DFT results

We ran HSE06 on tetragonal S1 Se1 Zn2 (space group P$\bar{4}$m2) and found that its heat of formation is -0.9 eV/atom.
When B8 MgTe is calculated with PBE, the heat of formation is -0.8 eV/atom. As measured, MgTe (P63mc) has a formation enthalpy of -208 kJ/mol (powder, tabulated experimental enthalpy).
When tetragonal Al3 C2 Fe6 Mn3 (space group P4/mmm) is calculated with r2SCAN, the heat of formation is -0.1 eV/atom.
When trigonal Ga1 I2 La2 (space group P$\bar{3}$m1) is calculated with r2SCAN+rVV10, the heat of formation is -1.2 eV/atom.